Calculated properties

dibarium nitride (space group R-3m)
functional: optB88-vdW
remark: doubtful: it includes the strain energy of another functional's geometry
energy of formation: -0.64 eV/atom

MnP-type ruthenium monophosphide, at 12 gigapascals
functional: vdW-DF3-opt2
density of states within about 0.2 eV of the Fermi level: 0.511 states/eV per atom

Cu3BiTe4 (space group I-42m)
functional: OFR2
remark: doubtful: it includes the strain energy of another functional's geometry
energy of formation: -0.07 eV/atom

In4GeP2Te (space group I-42m)
functional: LDA
volume: 28.1 Å³/atom

ZnHgSSe (space group P6₃mc)
functional: r2SCAN
onset of strong absorption (10 per μm): 2.421 eV
reflectance at 589 nm: 23.61 %
refractive index at 589 nm: 2.841
extinction coefficient at 589 nm: 0.353
refractive index at 193 nm: 2.026
extinction coefficient at 193 nm: 1.617

Fe₄Pd₃Pt (space group I4/mmm)
functional: PET-OMat-S (machine-learned potential)
remark: without LO-TO splitting
top optical phonon: 281 cm-1

GaGeSb (space group P-3m1)
functional: rev-vdW-DF2
density of states within about 0.2 eV of the Fermi level: 0.078 states/eV per atom

beta-aluminum titanate (space group Cmcm), (001)-plane biaxial strain: -1.2%
functional: r2SCAN
lattice constant a: 3.552 Å
lattice constant b: 9.236 Å
lattice constant c: 9.764 Å
density: 3.770 g/cm³
mean distance to the nearest neighbour: 1.834 Å
shortest distance from O to its first shell of neighbours: 1.812 Å
experimental value: Al2TiO5 (orthorhombic pseudobrookite type, Cmcm): a = 3.593, b = 9.431, c = 9.637 Å (powder, 300 K, Cmcm setting, time-of-flight neutron diffraction, on the paper's own axes); unstrained Al2TiO5 (Cmcm): density 3.68 g/cm³ (theoretical full density)

NiZn₇ (space group Fm-3m)
functional: SevenNet-0 (machine-learned potential)
energy of formation: -0.09 eV/atom

GaZnLa (space group Imm2)
functional: HISS+SOC
computed band gap: 0.00 eV

Al₂ScLaO₆ (space group P4/mmm), +2.25% [100]/[001] shear strain
functional: LDA
hole mass (harmonic mean over directions): 0.746 m_e

BiBa₂SbO₆ (space group R-3), (0001)-plane biaxial strain: -1%
functional: PBEsol
volume: 15.4 Å³/atom
experimental value: unstrained BiBa2SbO6 (R-3): volume 15.66 Å³/atom (diffraction)

NiCo₃Fe₃Mn (space group Pmm2), with the lattice vectors of MnFe₃Pt₃Ni
functional: r2SCAN
density of states within about 0.2 eV of the Fermi level: 0.868 states/eV per atom
spin polarisation near the Fermi level: -65.55 %
largest spin moment on one atom: 3.795 μB

platinum sesquisulfide (space group R-3m)
functional: rev-vdW-DF2
volume: 17.8 Å³/atom

Cs₂GeCl₅Br (space group I4mm), uniaxial strain ∥ [001]: -1.5%
functional: r2SCAN
mean electron mass: 0.61 m_e

GaHg₂CuSe₃S (space group Cc)
functional: MACE-MPA-0 (machine-learned potential)
energy of formation: -0.34 eV/atom

Hg₃PbSSe₃ (space group P3m1)
functional: LDA
remark: doubtful: the gap is so narrow that the bands may be crossed or inverted
computed band gap: 0.08 eV

AlB2-type chromium diboride, (0001)-plane biaxial strain: +1%
functional: HSEsol
remark: doubtful
energy relative to the unstrained cell: 3.695 meV/atom
mean in-plane stress, positive in tension: 7.288 GPa

Zn₃Hg₂S₅ (space group R3m), uniaxial strain ∥ [1-100]: -1%
functional: Stillinger-Weber (force field)
energy relative to the unstrained cell: 0.595 meV/atom
uniaxial stress, positive in tension: -0.854 GPa

Bi₅GeS₅ (space group C2/m)
functional: WC
remark: doubtful: it includes the strain energy of another functional's geometry
energy of formation: -0.22 eV/atom

MoCdF₆ (space group R-3), (0001)-plane biaxial strain: +1.6%
functional: r2SCAN
net moment: 0.25 μB/atom

SnCr₃ (space group Pm-3n), with the lattice vectors of Mo₃Sn
functional: PBEsol
density of states within about 0.2 eV of the Fermi level: 1.267 states/eV per atom
largest spin moment on one atom: 0.000 μB

AuSmO₂ (space group R-3m)
functional: MACE-MPA-0 (machine-learned potential)
shear modulus (Hill average): 29.60 GPa
Young's modulus (Hill average): 81.15 GPa
elastic constant C11: 160.3 GPa
elastic constant C12: 76.37 GPa
elastic constant C13: 70.63 GPa
elastic constant C33: 187.2 GPa

Ni₃Co₃Mo₂ (space group P-6m2)
functional: PET-OMat-S (machine-learned potential)
energy of formation: -0.05 eV/atom

scheelite-type calcium molybdate, +4.5% [110]/[001] shear strain
functional: evGW0@r2SCAN
computed band gap: 6.09 eV
experimental value: unstrained CaMoO4 (I41/a): band gap 4.76 eV (single crystal, optical absorption edge)

Ti₂Ta (space group Cmmm)
functional: PBEsol
computed band gap: 0.00 eV

NaCs₂SbF₆ (space group Fm-3m)
functional: HSE06
computed band gap: 5.49 eV

Ag₈V (space group I4/mmm), without spin polarization
functional: BEEF-vdW
density of states within about 0.4 eV of the Fermi level: 1.016 states/eV per atom
energy relative to the ferromagnetic start: 934.3 meV per V atom

carbon diselenide (space group P4₂/mnm), at 2 gigapascals
functional: HSE06+D3
volume: 26.4 Å³/atom

Sr₃SiO (space group Imma), (100) biaxial strain, ε∥ = +1%, ε⊥ = 0
functional: PBEsol
energy relative to the unstrained cell: 1.879 meV/atom
mean in-plane stress, positive in tension: 1.236 GPa

Sr2Pt6Si (space group C2/m)
functional: PET-OMat-S (machine-learned potential)
lowest optical phonon at the zone centre (negative if imaginary): 51.75 cm⁻¹

VAgS₂ (space group P6₃/mmc)
functional: MACE-MPA-0 (machine-learned potential)
remark: without LO-TO splitting
top optical phonon: 379 cm-1